r2SCAN+rVV10 run on Rb2HgNpCl6 (R-3) finished: calculated least direct gap = 1.35 eV, calculated band gap with spin-orbit coupling = 1.21 eV
HSE run on MnUO4 (Imma) finished: calculated least direct gap = 2.01 eV, calculated band gap with spin-orbit coupling = 1.79 eV
HSE run on SmCu3Fe4O12 (samarium copper iron oxide) (#204) (remark: 4f levels left out) finished: calculated least direct gap = 2.09 eV
HSE run on Y3GaO6 (yttrium gallium oxide) (#36) finished: calculated least direct gap = 5.57 eV, calculated band gap with spin-orbit coupling = 5.44 eV; vs observed: band gap = 5.49 eV (powder, UV-visible absorption)